In experiments on C17H22B10 (P-1) at ambient pressure, the volume is 9.63 Å³/atom (293 K, diffraction). C17H22B10 (P-1) (at 0.5 GPa) was studied in HSE06+D3(BJ) (remark: doubtful: the cell isn't fully relaxed), where its volume equals 8.7 Å³ per atom. Within SCAN, cubic Cr₆IrRh (Pm3̄) (remark: doubtful: it includes the strain energy of another functional's geometry) is found to have a formation energy of -0.04 eV per atom. trigonal WV₃S₂Se₆ (P3m1) was studied in r2SCAN+SOC, where its net magnetic moment equals 0.24 μB per atom. Within r2SCAN+D3(BJ), C4H2N2O4 (P21/c) (at 6 GPa) is found to have a longest distance from C to its first shell of neighbours of 1.518 Å and a change in volume of -14.18 %. Within DFT-HSE06, triclinic Li₂HPS₄ (P1) (-1% uniaxial strain along [100]) is found to have a volume of 19.1 Å³ per atom. Within DFT-PBEsol, monoclinic Fe₉Ge (C2/m) (+1.6% uniaxial strain along [001]) is found to have a volume of 11.3 Å³ per atom. Within DFT-PBEsol, orthorhombic Ti₂Fe₇ (Fmmm) is found to have a net magnetic moment of 1.15 μB per atom. Within DFT-HSE06, Ti3SiGe (Cmcm) (remark: without LO-TO splitting) is found to have a highest zone-center phonon frequency of 424 cm⁻¹. Within LDA+SOC, CaSc2Zn6 (P6/mmm) is found to have a density of states within about 0.2 eV of the Fermi level of 0.631 states/eV per atom. cubic CuCr₅Se₈ (F4̄3m) (+1.2% biaxial strain in the (001) plane) was studied in DFT-r2SCAN, where its density equals 5.486 g/cm³, its mean distance to the nearest neighbour equals 2.450 Å, its shortest distance from Cr to its first shell of neighbours equals 2.441 Å, its longest distance from Cr to its first shell of neighbours equals 2.561 Å and its strain normal to the (001) plane equals -2.041 %. Within DFT-HSE06, monoclinic Sr₄Al₂Ge₂AsP (Pm) is found to have a calculated band gap of 0.67 eV. W3TaS6Se2 (P3m1) was studied in rVV10, where its lowest optical phonon at the zone centre (negative if imaginary) equals 14.41 cm⁻¹. Measurements on unstrained CO2 (dry ice, Pa-3) find a density of 1560 kg/m³. Within HSE06+D3, CO2 (Pbcn) (-1.5% biaxial strain in the (100) plane) is found to have a lattice constant a of 4.918 Å, a lattice constant b of 6.323 Å, a lattice constant c of 5.848 Å, a density of 1.607 g/cm³, a mean distance to the nearest neighbour of 1.162 Å and a shortest distance from C to its first shell of neighbours of 1.162 Å. Within DFT-PBEsol, tetragonal CuBaOH (P4/nmm) is found to have a volume of 13.8 Å³ per atom. tetragonal Sr₂AlNbO₆ (P4/mmm) (P4/mmm order with 67% unlike pairs) was studied in DFT-r2SCAN, where its volume equals 11.9 Å³ per atom. orthorhombic In₄AlP₃Sb₂ (Imm2) was studied in DFT-PBEsol, where its formation energy equals -0.14 eV per atom. monoclinic BaSrPb₂Se₄ (P2/m) was studied in DFT-r2SCAN, where its hole mass (harmonic mean over directions) equals 0.372 m_e, its shear modulus (Hill average) equals 25.89 GPa, its Young's modulus (Hill average) equals 65.43 GPa, its Poisson's ratio (Hill average) equals 0.264 and its longitudinal speed of sound in a polycrystal equals 3.594 km/s. C2H6Cd (P21/c) (at 2 GPa) was studied in M08-SO, where its calculated band gap equals 6.79 eV. Within DFT-PBEsol, tetragonal YGe₃ (I4/mmm) (remark: without LO-TO splitting) is found to have a highest zone-center phonon frequency of 200 cm⁻¹. orthorhombic Cu₂GeS₃ (Imm2) (at 2.5 GPa) was studied in DFT (LDA), where its density of states within about 0.2 eV of the Fermi level equals 0.077 states/eV per atom. tetragonal Sr₃In₂O₆ (I4/mmm) (+0.75% biaxial strain in the (001) plane) was studied in DFT-PBEsol, where its hole mass (harmonic mean over directions) equals 0.884 m_e, its energy relative to the unstrained cell equals 1.117 meV/atom and its mean in-plane stress, positive in tension equals 1.712 GPa. Within WC, cubic Ga₄As₃Bi (P4̄3m) is found to have a volume of 25.4 Å³ per atom. Within rSCAN, trigonal AuAgCl₆ (P312) (+0.75% biaxial strain in the (0001) plane) is found to have a calculated smallest direct gap of 0.622 eV. tetragonal MnCu₄ZnAlGa (P4/mmm) was studied in MACE-MPA-0 (machine-learned potential), where its lowest optical phonon at the zone centre (negative if imaginary) equals 96.07 cm⁻¹.